Relaxed structures from a DFT study of Sc on Si's site in Si3N4 (P63/m)

They can include metastable forms and reference structures, such as a clean host or a free molecule. Learned potentials proposed many of the starting structures, and made any amorphous part.

A periodic cell (N96ScSi71, charge -2, atomic moments summing to 0.5 μB), relaxed in r2SCAN:
168
Lattice="0 13.1731 0 11.4083 6.5866 0 -3.8028 6.5866 -11.6244" pbc="T T T"
N -2.36 8.504 -10.901
N 3.779 10.943 -10.894
N 1.016 10.976 -10.899
Si 5.374 11.614 -10.898
Si -2.193 11.714 -10.901
Si 2.412 12.001 -10.901
N 5.174 13.31 -10.903
N -2.289 13.454 -10.904
N 1.328 15.122 -10.908
Si -0.225 15.871 -10.912
Sc 7.097 15.86 -10.9
N 4.868 17.547 -10.9
N -2.793 17.609 -10.899
N -0.003 17.581 -10.905
N 7.636 17.819 -10.894
Si 1.593 18.245 -10.898
Si -1.385 18.632 -10.901
Si 6.223 18.675 -10.895
N 1.393 19.967 -10.892
N 5.188 21.748 -10.889
Si 3.586 22.408 -10.885
Si -1.605 8.112 -9.46
N 2.362 12.952 -9.453
Si 5.159 14.351 -9.482
Si 2.178 14.678 -9.462
N -1.029 15.4 -9.451
N 3.739 15.363 -9.451
N 2.439 17.801 -9.452
N -1.396 6.376 -9.427
N 0.006 8.783 -9.414
Si 0.204 10.493 -9.442
N -1.357 11.233 -9.445
N 6.216 11.182 -9.437
Si -2.406 14.355 -9.45
Si 4.021 17.058 -9.449
N 6.141 19.588 -9.419
Si 1.368 20.912 -9.436
Si 6.015 21.302 -9.429
N 2.792 21.899 -9.434
N 7.611 21.97 -9.442
Si 7.811 23.688 -9.443
N 6.466 15.284 -9.087
Si -1.376 5.436 -7.986
N -2.397 8.575 -7.961
Si 3.587 9.246 -7.987
N 1.021 10.989 -7.989
N 3.786 10.952 -7.996
N 8.62 11.01 -7.987
Si -2.216 11.659 -8.002
Si 5.368 11.653 -7.99
Si 2.421 12.011 -7.998
N 5.11 13.339 -7.98
N -2.395 13.39 -8.006
N 1.358 15.131 -8.003
Si -0.207 15.863 -8.012
N 0.01 17.573 -7.989
N 4.806 17.599 -7.992
Si 1.604 18.24 -7.994
Si 6.218 18.603 -7.991
N 1.41 19.96 -7.982
N 5.182 21.749 -7.975
Si 7.405 15.833 -7.878
N 7.605 17.569 -7.945
Si 5.196 14.317 -6.558
Si 2.226 14.69 -6.565
N -1.024 15.354 -6.582
N 3.813 15.368 -6.555
N -1.403 6.382 -6.528
Si 1.382 7.737 -6.533
Si -1.579 8.109 -6.525
N 2.789 8.746 -6.533
N 0.013 8.783 -6.515
Si 0.206 10.501 -6.541
Si 7.81 10.506 -6.538
N -1.374 11.213 -6.542
N 6.223 11.2 -6.539
N 2.38 12.962 -6.547
Si 4.019 17.08 -6.545
N 2.433 17.788 -6.537
N 6.193 19.555 -6.532
Si 8.986 20.916 -6.548
Si 6.018 21.279 -6.532
N 7.606 21.961 -6.538
N 6.606 15.323 -6.425
Si -0.196 15.841 -5.15
N 0.004 4.389 -5.108
Si 1.595 5.063 -5.086
Si -1.378 5.429 -5.081
N 1.412 6.789 -5.08
N 5.182 8.557 -5.081
Si 3.597 9.258 -5.089
N 1.016 10.998 -5.088
N 3.799 10.973 -5.097
N 8.619 11.007 -5.086
Si 5.39 11.655 -5.087
Si 2.419 12.017 -5.096
N 5.204 13.372 -5.082
N 1.396 15.15 -5.12
N 9.003 15.152 -5.062
N 4.821 17.584 -5.089
N 7.608 17.56 -5.055
Si 9.195 18.247 -5.088
Si 6.225 18.6 -5.083
N 9.003 19.966 -5.1
Si 7.41 15.839 -5.022
N 2.397 12.969 -3.65
Si 2.221 14.697 -3.654
N -1.004 15.331 -3.748
N 3.815 15.367 -3.657
N 2.435 4.622 -3.634
N 6.182 6.376 -3.634
Si 1.383 7.743 -3.63
Si 6.02 8.102 -3.628
N 0.009 8.787 -3.623
N 2.78 8.768 -3.643
N 7.609 8.784 -3.636
Si 0.205 10.507 -3.634
Si 7.815 10.498 -3.631
N 6.227 11.198 -3.636
N 10.001 12.969 -3.631
Si 5.187 14.321 -3.635
Si 9.829 14.693 -3.619
N 6.597 15.326 -3.591
Si 4.017 17.082 -3.636
N 10.03 17.793 -3.635
Si 8.997 20.908 -3.623
Si -0.201 2.662 -2.296
N 0.003 4.397 -2.222
Si 1.591 5.07 -2.176
Si 6.224 5.425 -2.18
N 1.417 6.803 -2.176
N 5.156 8.543 -2.191
Si 3.593 9.277 -2.197
N 1.016 11.009 -2.186
N 3.811 10.986 -2.201
N 8.607 11.016 -2.184
Si 5.404 11.655 -2.177
Si 2.426 12.024 -2.192
Si 10.022 12.015 -2.174
N 5.209 13.374 -2.18
N 1.403 15.159 -2.216
N 8.99 15.164 -2.177
Si 7.394 15.832 -2.15
N 7.589 17.54 -2.165
N 4.824 17.576 -2.186
Si 9.172 18.241 -2.183
N 8.911 19.928 -2.201
N 10.262 8.706 -1.088
N 2.775 8.815 -0.752
N 2.407 12.963 -0.75
N 3.81 15.368 -0.759
Si 4.008 3.905 -0.732
N 2.447 4.645 -0.732
N 6.164 6.365 -0.726
Si 1.398 7.77 -0.732
Si 8.959 7.764 -0.698
Si 5.979 8.091 -0.729
N 0.007 8.797 -0.725
N 7.539 8.777 -0.735
Si 0.206 10.516 -0.729
Si 7.822 10.472 -0.726
N 6.239 11.213 -0.721
N 9.945 13.002 -0.747
Si 5.172 14.323 -0.726
Si 2.199 14.698 -0.717
Si 9.82 14.717 -0.726
N 6.595 15.311 -0.709
N 10.019 17.771 -0.736

A periodic cell (N96ScSi71, charge -3), relaxed in r2SCAN:
168
Lattice="0 13.1731 0 11.4083 6.5866 0 -3.8028 6.5866 -11.6244" pbc="T T T"
N -2.355 8.494 -10.901
N 3.741 10.852 -10.891
N 1.014 10.966 -10.896
Si 5.329 11.526 -10.897
Si -2.198 11.701 -10.894
Si 2.434 11.984 -10.899
N 4.981 13.155 -10.901
N -2.277 13.443 -10.898
N 1.324 15.108 -10.906
Sc 7.089 15.835 -10.899
Si -0.221 15.86 -10.911
N -2.794 17.598 -10.896
N -0.005 17.572 -10.904
N 4.85 17.572 -10.9
N 7.633 17.807 -10.891
Si 1.588 18.241 -10.9
Si -1.387 18.622 -10.899
Si 6.224 18.665 -10.893
N 1.374 19.96 -10.895
N 5.186 21.713 -10.886
Si 3.569 22.338 -10.882
Si 5.204 14.432 -9.693
Si -1.607 8.108 -9.455
N 2.34 12.938 -9.452
Si 2.189 14.668 -9.46
N -1.028 15.395 -9.45
N -1.396 6.371 -9.426
N 0.005 8.777 -9.408
Si 0.205 10.489 -9.44
N 6.204 11.135 -9.441
N -1.357 11.228 -9.435
Si -2.4 14.346 -9.444
N 3.725 15.374 -9.439
Si 4.012 17.056 -9.45
N 2.433 17.812 -9.449
N 6.148 19.579 -9.413
Si 1.354 20.895 -9.43
Si 6.02 21.29 -9.424
N 2.793 21.849 -9.42
N 7.616 21.955 -9.44
Si 7.805 23.675 -9.442
N 6.49 15.298 -9.061
Si -1.377 5.428 -7.986
N -2.383 8.575 -7.951
Si 3.594 9.239 -7.987
N 3.787 10.946 -8.002
N 1.023 10.975 -7.982
Si -2.21 11.658 -7.987
Si 5.369 11.68 -8.008
Si 2.425 12.005 -8.001
N -2.384 13.388 -7.995
N 5.132 13.351 -8.021
N 1.357 15.121 -8.001
Si -0.204 15.851 -8.012
N 0.008 17.563 -7.988
N 4.803 17.606 -7.991
Si 1.6 18.235 -7.991
Si 6.222 18.596 -7.986
N 1.393 19.952 -7.971
N 5.184 21.733 -7.971
N 8.618 24.178 -7.989
Si 7.419 15.838 -7.861
N 7.615 17.575 -7.922
Si 5.212 14.308 -6.609
Si 2.236 14.684 -6.569
N -1.022 15.351 -6.582
N 3.821 15.362 -6.556
N -1.401 6.375 -6.527
Si 1.385 7.733 -6.526
Si -1.575 8.102 -6.518
N 2.796 8.736 -6.531
N 0.016 8.777 -6.503
Si 0.21 10.496 -6.532
Si 7.803 10.502 -6.54
N -1.366 11.214 -6.527
N 6.219 11.191 -6.548
N 2.378 12.954 -6.547
Si 4.024 17.071 -6.546
N 2.436 17.784 -6.537
N 6.196 19.551 -6.526
Si 8.99 20.912 -6.53
Si 6.021 21.274 -6.527
N 7.609 21.955 -6.536
N 6.612 15.329 -6.413
Si -0.191 15.835 -5.154
N 0.009 4.385 -5.114
Si 1.599 5.058 -5.085
Si -1.377 5.421 -5.081
N 1.416 6.784 -5.074
N 5.185 8.55 -5.075
Si 3.603 9.254 -5.088
N 1.019 10.99 -5.077
N 3.802 10.969 -5.098
N 8.618 11.004 -5.089
Si 5.393 11.658 -5.101
Si 2.421 12.011 -5.097
N 5.21 13.373 -5.102
N 1.404 15.147 -5.124
N 9.008 15.147 -5.057
N 4.825 17.582 -5.089
Si 9.199 18.253 -5.069
Si 6.231 18.597 -5.077
N 9.009 19.969 -5.08
Si 7.414 15.837 -5.014
N 7.614 17.558 -5.042
N -0.996 15.332 -3.757
N 2.396 12.96 -3.65
Si 5.192 14.314 -3.652
Si 2.232 14.69 -3.661
N 3.823 15.363 -3.666
N 2.442 4.62 -3.634
N 6.18 6.37 -3.628
Si 1.387 7.741 -3.626
Si 6.029 8.097 -3.621
N 0.01 8.78 -3.615
N 2.783 8.765 -3.643
N 7.614 8.78 -3.635
Si 0.199 10.502 -3.624
Si 7.815 10.491 -3.632
N 6.225 11.194 -3.643
N 10.006 12.963 -3.632
Si 9.83 14.686 -3.614
N 6.601 15.32 -3.584
Si 4.023 17.077 -3.636
N 10.03 17.788 -3.621
Si 9.009 20.9 -3.57
Si -0.185 2.664 -2.31
N 0.012 4.402 -2.24
Si 1.596 5.067 -2.175
Si 6.23 5.42 -2.171
N 1.428 6.8 -2.172
N 5.154 8.532 -2.189
Si 3.596 9.267 -2.196
N 1.016 11.003 -2.179
N 3.807 10.976 -2.203
N 8.601 11.021 -2.186
Si 5.399 11.65 -2.187
Si 2.425 12.017 -2.19
Si 10.025 12.006 -2.175
N 5.192 13.365 -2.196
N 1.419 15.159 -2.226
N 8.992 15.15 -2.172
N 7.594 17.535 -2.152
N 4.828 17.565 -2.185
Si 9.174 18.271 -2.161
N 8.933 19.943 -2.157
Si 7.399 15.827 -2.144
N 10.286 8.722 -1.112
N 2.775 8.809 -0.75
N 3.809 15.364 -0.762
Si 4.011 3.902 -0.728
N 2.447 4.639 -0.729
N 6.142 6.352 -0.722
Si 1.405 7.76 -0.725
Si 5.989 8.082 -0.726
N 0.012 8.781 -0.719
N 7.525 8.788 -0.744
Si 0.201 10.502 -0.725
Si 7.813 10.47 -0.726
N 6.232 11.225 -0.727
N 2.406 12.957 -0.748
N 9.953 12.992 -0.748
Si 5.158 14.307 -0.737
Si 2.198 14.695 -0.721
Si 9.825 14.703 -0.724
N 6.597 15.262 -0.718
N 10.01 17.725 -0.728
Si 9.004 7.845 -0.486

A periodic cell (N48ScSi35, charge -3), relaxed in r2SCAN with forces of up to 0.24 eV/Å left:
84
Lattice="3.8028 -6.5866 5.8122 -7.6055 0 5.8122 -3.8028 -6.5866 -5.8122" pbc="T T T"
N -2.866 -8.597 -2.243
N -2.384 -4.599 -2.157
Si -4.007 -3.972 -2.152
N -6.272 -6.447 -2.149
N -1.817 -10.539 -0.997
Si -3.364 -9.473 -0.774
N -9.021 -6.79 -0.756
N -5.124 -8.62 -0.731
N -1.406 -6.769 -0.732
Si -6.241 -5.45 -0.725
Si -1.574 -5.062 -0.719
N -4.801 -4.461 -0.678
N -1.377 -1.983 -0.743
Sc -0.342 -10.571 0.515
N -7.592 -8.786 0.712
N -2.773 -8.724 0.747
Si -5.968 -8.144 0.694
Si -8.959 -7.715 0.716
Si -1.374 -7.699 0.736
N -6.187 -6.407 0.733
N -2.408 -4.608 0.74
Si -4.004 -3.933 0.74
N -3.803 -2.212 0.708
Si -2.216 -1.514 0.705
N 0.038 -8.584 0.775
Si -5.346 -11.665 2.093
N -3.764 -10.998 2.071
Si -2.42 -12.062 2.212
Si -3.584 -9.279 2.151
N -5.169 -8.568 2.178
N -8.934 -6.803 2.189
N -1.439 -6.768 2.211
Si -6.209 -5.462 2.186
Si 1.41 -5.392 2.208
Si -9.14 -5.08 2.198
Si -1.588 -5.054 2.199
N -4.829 -4.412 2.179
N 0.002 -4.358 2.204
Si -7.385 -2.691 2.187
Si 0.204 -2.624 2.169
N -1.408 -1.986 2.153
N -7.549 -4.397 2.251
N -1.061 -11.136 2.378
N -6.076 -11.124 3.484
N -2.793 -8.796 3.618
Si -6.028 -8.15 3.639
Si 1.574 -8.131 3.614
Si -8.966 -7.763 3.632
Si -1.394 -7.788 3.613
N -6.167 -6.396 3.648
N 1.347 -6.418 3.615
N -2.52 -4.666 3.605
Si -4.054 -3.9 3.635
N -6.568 -2.171 3.627
N -3.8 -2.208 3.618
Si -5.161 -1.142 3.618
N -7.604 -8.813 3.663
N -0.01 -8.822 3.654
Si -2.181 -1.566 3.666
Si -7.792 -10.628 3.818
Si -5.488 -11.624 5.043
N -3.794 -10.993 5.05
Si 1.175 -5.423 5.029
Si -3.6 -9.297 5.073
N -5.146 -8.525 5.095
N -1.492 -6.861 5.071
Si -6.211 -5.424 5.094
Si -1.769 -5.15 5.067
N -0.252 -4.494 5.089
N -7.591 -4.378 5.111
N -4.843 -4.37 5.094
Si -7.383 -2.66 5.079
N -2.784 -8.808 6.538
Si -5.996 -8.057 6.546
Si -1.398 -7.787 6.522
N 1.429 -6.374 6.5
N -2.518 -4.702 6.524
N -6.585 -2.14 6.525
N -6.032 -11.229 6.584
N -6.117 -6.318 6.552
Si -4.04 -3.913 6.592
N -1.388 -6.818 7.949
N -5.142 -8.534 7.997
N -4.798 -4.416 8.038

A periodic cell (N48ScSi35, charge -1), relaxed in HSE06 with forces of up to 0.27 eV/Å left:
84
Lattice="3.8028 -6.5866 5.8122 -7.6055 0 5.8122 -3.8028 -6.5866 -5.8122" pbc="T T T"
N -2.787 -8.749 -2.178
N -2.409 -4.59 -2.183
N -6.273 -6.44 -2.131
Si -4.033 -3.951 -2.114
N -1.165 -11.044 -0.974
Si -3.57 -9.291 -0.727
N -5.153 -8.564 -0.713
N -8.991 -6.808 -0.742
N -1.46 -6.76 -0.735
Si -6.209 -5.445 -0.713
Si -1.585 -5.039 -0.733
N -1.372 -1.955 -0.739
N -4.789 -4.455 -0.646
Sc -0.334 -10.485 0.729
N -7.592 -8.778 0.711
N -2.726 -8.817 0.729
N 0.042 -8.551 0.737
Si -6 -8.111 0.733
Si -8.97 -7.727 0.727
Si -1.375 -7.681 0.73
N -6.196 -6.39 0.745
N -2.393 -4.582 0.739
N -3.79 -2.193 0.731
Si -2.2 -1.505 0.723
Si -3.989 -3.913 0.759
Si -2.485 -12.055 2.24
Si -5.425 -11.663 2.175
N -3.847 -10.994 2.166
Si -3.576 -9.29 2.185
N -5.158 -8.557 2.181
N -8.986 -6.805 2.198
N -1.474 -6.762 2.196
Si -6.208 -5.438 2.19
Si 1.401 -5.415 2.169
Si -9.165 -5.074 2.173
Si -1.576 -5.044 2.193
N -7.57 -4.393 2.215
N -4.8 -4.429 2.19
N 0.016 -4.376 2.186
Si -7.383 -2.681 2.182
Si 0.223 -2.66 2.179
N -1.365 -1.959 2.181
N -1.161 -11.06 2.428
N -6.235 -11.212 3.629
Si -7.833 -10.511 3.575
N -7.595 -8.789 3.634
N -2.787 -8.758 3.633
N -0.018 -8.815 3.648
Si -6.002 -8.114 3.641
Si 1.571 -8.14 3.605
Si -8.977 -7.744 3.646
Si -1.381 -7.748 3.623
N -6.184 -6.385 3.641
N 1.317 -6.435 3.574
N -2.421 -4.599 3.638
Si -4.004 -3.912 3.623
N -6.574 -2.169 3.631
N -3.795 -2.212 3.613
Si -2.207 -1.547 3.648
Si -5.164 -1.161 3.626
Si 1.324 -5.468 5.019
Si -5.365 -11.666 5.085
N -3.768 -10.982 5.051
Si -3.582 -9.271 5.083
N -5.152 -8.544 5.087
N -1.417 -6.802 5.083
Si -6.208 -5.408 5.076
Si -1.612 -5.078 5.088
N -7.594 -4.375 5.091
N -4.821 -4.381 5.053
N -0.038 -4.408 5.088
Si -7.388 -2.657 5.081
N -6.106 -11.263 6.535
N -2.771 -8.775 6.538
Si -5.982 -8.039 6.534
Si -1.376 -7.752 6.534
N 1.413 -6.365 6.535
N -6.096 -6.312 6.522
N -2.451 -4.636 6.529
Si -4.015 -3.902 6.5
N -6.582 -2.152 6.536
N -4.815 -4.388 7.928
N -5.152 -8.546 7.983
N -1.41 -6.801 7.982

A periodic cell (N48ScSi35, charge -2, net moment 1 μB), relaxed in HSE06:
84
Lattice="3.8028 -6.5866 5.8122 -7.6055 0 5.8122 -3.8028 -6.5866 -5.8122" pbc="T T T"
N -2.787 -8.74 -2.179
N -6.289 -6.43 -2.169
N -2.383 -4.579 -2.164
Si -4.001 -3.945 -2.07
N -1.139 -11.048 -1.075
Si -3.57 -9.291 -0.725
N -5.151 -8.549 -0.72
N -9.004 -6.802 -0.745
N -1.456 -6.756 -0.739
Si -6.22 -5.45 -0.747
Si -1.569 -5.037 -0.725
N -1.372 -1.992 -0.736
N -4.789 -4.475 -0.625
Sc -0.502 -10.488 0.728
N -7.59 -8.771 0.698
N -2.72 -8.804 0.726
N 0.035 -8.537 0.737
Si -5.998 -8.1 0.725
Si -8.973 -7.721 0.723
Si -1.37 -7.67 0.732
N -6.212 -6.384 0.736
N -2.386 -4.588 0.748
N -3.81 -2.234 0.744
Si -2.215 -1.566 0.725
Si -3.997 -3.945 0.774
Si -2.437 -12.01 2.146
Si -5.406 -11.664 2.168
N -3.843 -10.988 2.16
Si -3.573 -9.293 2.176
N -5.151 -8.541 2.173
N -8.993 -6.795 2.191
N -1.473 -6.763 2.207
Si -6.229 -5.439 2.186
Si 1.423 -5.421 2.199
Si -9.196 -5.059 2.159
Si -1.563 -5.045 2.201
N -7.585 -4.388 2.209
N -4.807 -4.447 2.202
N 0.029 -4.383 2.189
Si -7.393 -2.677 2.183
Si 0.227 -2.669 2.184
N -1.371 -1.997 2.186
N -1.123 -11.085 2.525
Si -7.799 -10.497 3.532
N -6.212 -11.2 3.61
N -7.586 -8.771 3.605
N -2.789 -8.758 3.632
Si -5.997 -8.106 3.636
Si 1.573 -8.116 3.622
Si -1.377 -7.753 3.632
Si -8.975 -7.737 3.64
N -6.188 -6.38 3.644
N 1.327 -6.42 3.61
N -2.422 -4.605 3.639
Si -4.002 -3.914 3.621
N -6.572 -2.174 3.632
N -3.795 -2.214 3.612
Si -2.209 -1.525 3.638
Si -5.162 -1.157 3.625
N -0.009 -8.806 3.678
N -4.813 -4.383 5.049
Si -5.39 -11.651 5.095
N -3.78 -10.978 5.058
Si -3.588 -9.271 5.081
N -5.154 -8.537 5.085
N -1.427 -6.808 5.09
Si -6.195 -5.415 5.089
Si 1.369 -5.419 5.108
Si -1.601 -5.081 5.086
N -7.577 -4.381 5.104
N -0.042 -4.401 5.078
Si -7.383 -2.664 5.084
N -6.154 -11.255 6.532
N -2.779 -8.778 6.539
Si -5.992 -8.049 6.54
Si -1.375 -7.762 6.536
N 1.386 -6.454 6.531
N -6.082 -6.316 6.535
N -2.442 -4.631 6.523
Si -4.003 -3.897 6.487
N -6.581 -2.154 6.539
N -4.806 -4.378 7.899
N -5.157 -8.539 7.993
N -1.421 -6.807 7.978

A periodic cell (N48ScSi35, charge -3), relaxed in HSE06:
84
Lattice="3.8028 -6.5866 5.8122 -7.6055 0 5.8122 -3.8028 -6.5866 -5.8122" pbc="T T T"
N -2.795 -8.732 -2.182
N -6.283 -6.414 -2.226
N -2.372 -4.593 -2.156
Si -3.983 -3.941 -2.053
N -1.121 -11.013 -1.101
Si -6.224 -5.468 -0.803
Si -3.589 -9.288 -0.729
N -5.163 -8.536 -0.732
N -9.009 -6.81 -0.747
N -1.444 -6.77 -0.739
Si -1.559 -5.054 -0.72
N -1.377 -2.032 -0.726
N -4.78 -4.522 -0.628
Sc -0.505 -10.521 0.726
N -7.591 -8.778 0.689
N -2.742 -8.783 0.723
N 0.029 -8.557 0.736
Si -6.003 -8.093 0.714
Si -8.973 -7.73 0.721
Si -1.371 -7.685 0.735
N -6.234 -6.383 0.72
Si -2.263 -1.659 0.727
N -2.383 -4.624 0.753
Si -4.012 -4.021 0.78
N -3.848 -2.33 0.754
Si -2.389 -11.927 1.923
Si -5.393 -11.677 2.164
N -3.856 -10.975 2.165
Si -3.583 -9.293 2.174
N -5.155 -8.524 2.17
N -8.993 -6.8 2.188
N -1.46 -6.777 2.211
Si -6.245 -5.455 2.182
Si 1.44 -5.432 2.25
Si -9.199 -5.064 2.16
Si -1.55 -5.06 2.209
N -4.809 -4.497 2.217
N -7.591 -4.392 2.213
N 0.039 -4.396 2.191
Si -7.401 -2.677 2.185
Si 0.222 -2.683 2.186
N -1.381 -2.039 2.181
N -1.101 -11.061 2.548
Si -7.782 -10.492 3.514
N -6.205 -11.207 3.603
N -7.581 -8.765 3.584
N -2.794 -8.758 3.631
Si -5.997 -8.104 3.636
Si 1.579 -8.078 3.648
Si -1.373 -7.762 3.641
Si -8.975 -7.745 3.636
N -2.425 -4.626 3.638
Si -3.998 -3.927 3.619
N -6.575 -2.186 3.638
N -3.797 -2.225 3.607
Si -2.216 -1.494 3.616
Si -5.162 -1.166 3.622
N 0.004 -8.799 3.706
N -6.202 -6.384 3.654
N 1.366 -6.396 3.661
N -4.81 -4.395 5.047
Si -5.386 -11.656 5.088
N -3.781 -10.982 5.055
Si -3.588 -9.275 5.083
N -5.159 -8.54 5.089
N -1.449 -6.822 5.093
Si -6.191 -5.428 5.106
Si -1.591 -5.093 5.086
N -7.57 -4.395 5.114
N -0.056 -4.388 5.065
Si -7.386 -2.679 5.089
Si 1.417 -5.334 5.322
N -6.152 -11.27 6.529
N -2.783 -8.784 6.543
Si -1.35 -7.781 6.538
N 1.18 -6.618 6.526
N -2.442 -4.644 6.52
Si -3.996 -3.907 6.481
N -6.581 -2.162 6.541
Si -6 -8.055 6.553
N -6.08 -6.323 6.558
N -4.799 -4.375 7.888
N -5.165 -8.545 8.005
N -1.445 -6.824 7.979

A periodic cell (N48ScSi35, net moment 1 μB), relaxed in HSE06 with forces of up to 0.11 eV/Å left:
84
Lattice="3.8028 -6.5866 5.8122 -7.6055 0 5.8122 -3.8028 -6.5866 -5.8122" pbc="T T T"
N -2.791 -8.75 -2.175
N -2.408 -4.595 -2.184
N -6.273 -6.444 -2.13
Si -4.034 -3.971 -2.127
N -1.171 -11.06 -0.966
Si -3.583 -9.297 -0.73
N -5.16 -8.569 -0.709
N -8.984 -6.814 -0.74
N -1.455 -6.753 -0.733
Si -6.209 -5.451 -0.714
Si -1.582 -5.022 -0.73
N -4.793 -4.448 -0.658
N -1.382 -1.962 -0.746
Sc -0.329 -10.545 0.73
N -7.591 -8.78 0.742
N -2.736 -8.816 0.732
N 0.048 -8.517 0.728
Si -6.002 -8.109 0.737
Si -8.972 -7.732 0.729
Si -1.454 -7.641 0.73
N -6.188 -6.391 0.745
N -2.397 -4.583 0.737
N -3.792 -2.198 0.698
Si -2.203 -1.509 0.72
Si -3.994 -3.915 0.753
Si -2.499 -12.07 2.239
Si -5.429 -11.671 2.174
N -3.851 -10.999 2.166
Si -3.588 -9.3 2.191
N -5.168 -8.562 2.19
N -8.974 -6.814 2.205
N -1.465 -6.757 2.194
Si -6.202 -5.438 2.187
Si 1.4 -5.398 2.178
Si -9.153 -5.083 2.18
Si -1.577 -5.027 2.192
N -7.566 -4.394 2.216
N -4.801 -4.424 2.186
N 0.015 -4.37 2.186
Si -7.369 -2.687 2.182
Si 0.217 -2.654 2.177
N -1.373 -1.965 2.179
N -1.168 -11.078 2.419
N -0.017 -8.82 3.535
N -6.233 -11.217 3.633
Si -7.829 -10.529 3.589
N -2.789 -8.76 3.631
Si -5.992 -8.1 3.648
Si 1.581 -8.13 3.601
Si -1.393 -7.747 3.62
N -6.182 -6.38 3.644
N 1.314 -6.432 3.571
N -2.426 -4.607 3.637
Si -4.005 -3.912 3.621
N -6.577 -2.165 3.631
N -3.794 -2.215 3.611
Si -2.209 -1.55 3.648
Si -5.162 -1.163 3.626
N -7.594 -8.791 3.747
Si -8.992 -7.744 3.651
Si 1.309 -5.478 5.025
Si -5.356 -11.676 5.083
N -3.766 -10.984 5.053
Si -3.569 -9.28 5.086
N -5.142 -8.539 5.091
N -1.409 -6.81 5.075
Si -6.205 -5.391 5.07
Si -1.617 -5.083 5.087
N -7.593 -4.369 5.092
N -4.819 -4.372 5.056
N -0.043 -4.412 5.089
Si -7.389 -2.651 5.08
N -6.094 -11.271 6.539
N -2.768 -8.776 6.538
Si -5.899 -7.991 6.534
Si -1.374 -7.752 6.532
N 1.403 -6.373 6.535
N -6.094 -6.295 6.525
N -2.455 -4.646 6.529
Si -4.011 -3.903 6.506
N -6.588 -2.147 6.536
N -4.815 -4.376 7.94
N -5.146 -8.543 7.979
N -1.405 -6.805 7.981

A periodic cell (N48ScSi35, charge +1), relaxed in HSE06:
84
Lattice="3.8028 -6.5866 5.8122 -7.6055 0 5.8122 -3.8028 -6.5866 -5.8122" pbc="T T T"
N -2.781 -8.756 -2.177
N -2.407 -4.59 -2.176
N -6.278 -6.442 -2.129
Si -4.037 -3.978 -2.109
N -1.177 -11.041 -0.975
Si -3.573 -9.29 -0.726
N -5.152 -8.565 -0.712
N -8.984 -6.807 -0.742
N -1.449 -6.757 -0.734
Si -6.213 -5.455 -0.707
Si -1.588 -5.032 -0.725
N -1.376 -1.962 -0.742
N -4.798 -4.457 -0.647
Sc -0.345 -10.515 0.734
N -7.59 -8.779 0.729
N -2.719 -8.825 0.731
N 0.045 -8.532 0.73
Si -5.992 -8.108 0.734
Si -8.973 -7.727 0.724
Si -1.416 -7.66 0.733
N -2.394 -4.58 0.739
N -3.791 -2.197 0.702
Si -2.193 -1.504 0.722
N -6.203 -6.393 0.75
Si -3.995 -3.924 0.757
Si -2.498 -12.069 2.24
Si -5.43 -11.668 2.171
N -3.849 -10.995 2.169
Si -3.581 -9.292 2.187
N -5.16 -8.56 2.184
N -8.982 -6.807 2.197
N -1.459 -6.757 2.195
Si -6.201 -5.443 2.19
Si 1.406 -5.411 2.171
Si -9.165 -5.078 2.181
Si -1.583 -5.036 2.193
N -7.569 -4.389 2.225
N -4.804 -4.426 2.189
N 0.016 -4.373 2.18
Si -7.373 -2.673 2.181
Si 0.222 -2.649 2.176
N -1.366 -1.962 2.179
N -1.161 -11.084 2.433
N -6.235 -11.213 3.63
Si -7.829 -10.524 3.575
N -2.788 -8.761 3.631
N -0.02 -8.819 3.593
Si -5.986 -8.105 3.641
Si 1.589 -8.13 3.606
Si -8.989 -7.737 3.645
Si -1.403 -7.738 3.624
N -6.19 -6.385 3.645
N 1.318 -6.432 3.573
N -2.423 -4.6 3.636
Si -4.006 -3.917 3.621
N -6.573 -2.163 3.629
N -3.792 -2.213 3.606
Si -2.199 -1.547 3.649
Si -5.163 -1.155 3.622
N -7.594 -8.784 3.681
Si 1.314 -5.477 5.026
Si -5.364 -11.669 5.08
N -3.769 -10.98 5.059
Si -3.574 -9.267 5.085
N -5.152 -8.548 5.088
N -1.406 -6.802 5.077
Si -6.195 -5.405 5.073
Si -1.62 -5.079 5.086
N -7.591 -4.371 5.089
N -4.821 -4.374 5.055
N -0.041 -4.408 5.084
Si -7.384 -2.642 5.079
N -6.101 -11.266 6.539
N -2.77 -8.773 6.538
Si -5.939 -8.017 6.533
Si -1.381 -7.744 6.53
N 1.407 -6.37 6.534
N -6.102 -6.308 6.522
N -2.452 -4.638 6.527
Si -4.012 -3.909 6.503
N -6.582 -2.151 6.534
N -4.819 -4.38 7.933
N -5.154 -8.553 7.982
N -1.401 -6.801 7.979
